Simulation summary

GFN1-xTB (tight binding) predicts that silicon-III (at 8 GPa) has a volume of 19 Å³ per atom. When Si (Ia-3) at ambient pressure is measured, the volume is 18.26 Å³/atom (diffraction).
DFT-LDA gives NbWSiC3 (P3m1) an energy of formation of 0.2 eV per atom.
HSE predicts that CaCu4Bi2 (R-3m) has a lowest optical phonon at the zone centre (negative if imaginary) of 12.70 cm⁻¹.
r²SCAN gives SnGe7C2 (I-4m2) (-1% biaxial strain in the (100) plane) a volume of 19 Å³ per atom.
v2-sregTM gives FeSi4 (Fmmm) a density of states within about 0.4 eV of the Fermi level of 0.348 states/eV per atom.
PET-OMat-S (machine-learned potential) gives CaNi3Zn2 (P6/mmm) an elastic constant C44 of 57.18 GPa, a Poisson's ratio (Hill average) of 0.280, a longitudinal speed of sound in a polycrystal of 5.227 km/s, a transverse speed of sound in a polycrystal of 2.889 km/s and an elastic Debye temperature of 388.6 K.
r2SCAN+D4 predicts that Cs5AgI4 (I4/mmm) has a volume of 57 Å³ per atom.
MS-PBEl gives YPd (Cmcm) a density of states within about 0.2 eV of the Fermi level of 0.670 states/eV per atom and a mean Fermi velocity of 4.610 10⁵ m/s.
r2SCAN+D3(BJ) gives CrIrSe (Cmcm) a lowest optical phonon at the zone centre (negative if imaginary) of 91.14 cm⁻¹.
r²SCAN predicts that CsYLuF7 (Amm2) (on the lattice of CsLuScF7) has a mean electronic relative permittivity of 2.301 and a long-wavelength refractive index (mean over directions) of 1.517.
MS-B86bl predicts that VMn2 (I4/mmm) has a density of states within about 0.2 eV of the Fermi level of 1.086 states/eV per atom and a mean Fermi velocity of 3.266 10⁵ m/s.
MACE-MPA-0 (machine-learned potential) predicts that Li2Ca2PAs (P-6m2) has a volume of 20 Å³ per atom.
GGA-PBEsol gives NbSbP2O10 (P4mm) a mean electron mass of 0.35 electron masses.
TM gives MnFe7 (Fm-3m) a net moment of 2.7 μB per atom.
DD-r2SCANH predicts that Li3N (lithium nitride) (Pm-3m) (-2% uniaxial strain along [001]) has a computed band gap of 2.3 eV. In the lab, unstrained Li3N (P6/mmm) shows a band gap of 2.2 eV (300 K).
HSE gives Mg2Zn3Se2Te3 (R3m) a computed smallest direct gap of 1.859 eV and a hole mass (harmonic mean over directions) of 0.319 m_e.